Computed values

Rh2PdGa (I4/mmm) by PBEsol → bulk resistivity at room temperature 43 μΩ·cm
TiPt4Al (Cmmm), (001)-plane biaxial strain: +3% by HSE06 → density of states within about 0.2 eV of the Fermi energy 0.339 states/eV per atom, energy difference ΔE with respect to the unstrained lattice 15.11 meV per atom, direction-averaged in-plane stress σip (positive for tension) 5.041 GPa
CsIrS2 (R3m) by PET-OMat-S (machine-learned potential) → ΔEf -0.6 eV/atom
rhombohedral Bi (R-3m) by r2SCAN-L → mean atomic volume 38 A^3/atom; vs lab value: volume = 35.07 Å³/atom (78 K, diffraction)
Zr3PdPt2Zn3In3 (Imm2) by WC → calculated E_gap 0.0 eV
Hf2Ti2Se3S5 (P1) by HISS → calculated E_gap 1.2 eV
TaWSe3Te (P3m1), shear strain of +1.5% between the [0001] and [1-100] directions by rMS-RPBEl → density of states within about 0.2 eV of the Fermi energy 0.550 states/eV per atom
10H-SiC (P3m1), -0.5% biaxial strain in the (10-10) plane by r2SCAN → minimum optical phonon frequency ω_min at the Γ point (imaginary modes negative) 93.98 cm^-1, direction-averaged optical dielectric constant 6.591, n∞ (orientational average) 2.567; vs lab value: unstrained SiC (3C, F-43m): electronic permittivity = 6.52 (300 K); unstrained SiC (phase not stated): refractive index = 2.7 (at 488 nm, 298 K)